DFT results

Compound  Symmetry  System  Method  Mean atomic volume [Å^3/atom]  experimental value
monoclinic Br3N3W2  #6  -  rVV10  19.5  -
monoclinic ordered Cs0.5K0.5TiO6I  #5  biaxially strained by +0.8% in the (001) plane  DFT (PBEsol)  16.6  -
orthorhombic lanthanum copper oxide  #64  biaxially strained by +2% in the (001) plane  DFT (PBEsol)  13.5  unstrained La2CuO4 (Cmce): volume = 13.58 Å³/atom (diffraction)
triclinic ordered Hg0.2Mg0.4Zn0.4S0.2Te0.8  #1  -  DFT (r2SCAN)  29.5  -